Formula  Symmetry  Case  measured  Functional  Remark  Volume [Å³/atom]
triclinic MnZnF<sub>4</sub>  P-1, No. 2  -  -  PET-OMat-S (machine-learned potential)  not the ground state  12.8
monoclinic C<sub>2</sub>ZnN<sub>2</sub>Se<sub>2</sub>  P2<sub>1</sub>/c, No. 14  -  -  rVV10  -  19.5
Ta2W2Ru  I4/mmm  -  -  vdW-DF3-opt2  -  16.1
monoclinic Mg<sub>2</sub>MnIBr<sub>5</sub>  Cm, No. 8  nonmagnetic calculation  -  r2SCAN+rVV10  -  26.4
monoclinic ordered In<sub>0.375</sub>Ga<sub>0.5</sub>Al<sub>0.125</sub>As  Pm, No. 6  -  -  DFT-LDA  -  24.2
C8H8Br4  P21/c  at 1.5 GPa  C8H8Br4 (P21/c) at ambient pressure: volume = 13.40 Å³/atom (173 K, diffraction)  rVV10  -  12.0
Nb₃TaCs₄N₈  P4̄  -  -  GGA-PBEsol  -  20.6
Ag2YGaGeO6  C2  -  -  r²SCAN  -  14.1
tetragonal FeP  I4/mmm, No. 139  -  FeP (Pna21): volume = 11.65 Å³/atom (diffraction)  PET-OMat-S (machine-learned potential)  -  12.2
cubic Au<sub>2</sub>CoSn  F-43m, No. 216  -  -  rev-vdW-DF2  -  17.0
rhombohedral ordered WS<sub>1.5</sub>Se<sub>0.5</sub>  R3m, No. 160  ordered, space group R3m, 15% unlike pairs  -  PET-OMAD-S+D3(BJ) (machine-learned potential)  -  17.0
tetragonal ordered TiTa<sub>0.5</sub>Nb<sub>0.5</sub>NiGa<sub>5</sub>  I4/mmm, No. 139  -  -  SevenNet-l3i5 (machine-learned potential)  -  15.6
cubic Ta<sub>3</sub>TiC<sub>4</sub>  Pm-3m, No. 221  -  -  MS2  -  10.8
MnFe4  C2/m  +2.4% biaxial strain in the (001) plane  -  MACE-MPA-0 (machine-learned potential)  -  12.0
C9F5N  P-1  -  -  HSE06+D3  -  13.6
tetragonal ordered Mg<sub>0.4</sub>Cd<sub>0.2</sub>Zn<sub>0.4</sub>Se  I-4m2, No. 119  -  -  r²SCAN  -  25.3
monoclinic Cu<sub>3</sub>Ag<sub>3</sub>Sn<sub>2</sub>Bi<sub>2</sub>  Pm, No. 6  -  -  r2SCAN+SOC  -  20.3
triclinic C<sub>13</sub>H<sub>17</sub>F<sub>2</sub>N<sub>5</sub>O<sub>2</sub>Pt  P-1, No. 2  -  -  HSE06+D3(BJ)  -  9.6
hexagonal ScSb  P6<sub>3</sub>/mmc, No. 194  B4-type starting model  ScSb (Fm-3m): volume = 25.14 Å³/atom (diffraction)  SevenNet-0 (machine-learned potential)  -  32.5
1T-TiSe<sub>2</sub>  P-3m1, No. 164  +0.75% strain applied along the [1-100] axis  unstrained TiSe2 (P-3m1): volume = 21.60 Å³/atom (diffraction)  r2SCAN+D3(BJ)  -  21.9
Pb5Se6  R-3m  -  -  r2SCAN+rVV10  -  28.4
monoclinic K<sub>3</sub>Ag<sub>2</sub>AuAs<sub>2</sub>  C2/m, No. 12  under biaxial strain of -1.2% in the (001) plane  -  PET-OMat-S (machine-learned potential)  -  28.5
infinite-layer SrNiO<sub>2</sub>  -  -  SrNiO2 (Cmcm): volume = 14.34 Å³/atom (diffraction)  r²SCAN  -  13.0
trigonal SiC  P3m1, No. 156  under biaxial strain of +1% in the (11-20) plane  unstrained SiC (R3m): volume = 10.35 Å³/atom (diffraction)  MACE-MPA-0 (machine-learned potential)  -  10.7
orthorhombic Zr<sub>3</sub>Bi<sub>2</sub>P  Cmcm, No. 63  -  -  HSEsol  -  21.8
monoclinic C<sub>8</sub>H<sub>6</sub>N<sub>2</sub>S<sub>6</sub>  P2<sub>1</sub>/c, No. 14  pressurized to 2 GPa  C8H6N2S6 (P21/c) at ambient pressure: volume = 13.60 Å³/atom (150 K, diffraction)  PET-OMat-S+D3(BJ) (machine-learned potential)  -  11.6
trigonal Mo<sub>3</sub>Se<sub>4</sub>Te<sub>2</sub>  P3m1, No. 156  pressurized to 4 GPa  -  r2SCAN+D3(BJ)  -  21.1
orthorhombic Rh<sub>5</sub>NiAl<sub>6</sub>  Cmmm, No. 65  -  -  r²SCAN  -  13.0
hexagonal Ga<sub>2</sub>Se<sub>3</sub>  P6<sub>1</sub>, No. 169  under biaxial strain of +1% in the (10-10) plane  unstrained Ga2Se3 (Cc): volume = 24.56 Å³/atom (diffraction)  HSE  -  25.9
monoclinic C<sub>3</sub>H<sub>9</sub>ISn  P2<sub>1</sub>/m, No. 11  -  -  rVV10  -  13.2
tetragonal U<sub>2</sub>Pt<sub>2</sub>Sn  P4/mbm, No. 127  -  -  CHGNet 0.3.0 (machine-learned potential)  -  22.1
SiGe  P63mc  -  -  GFN1-xTB (tight binding)  -  23.1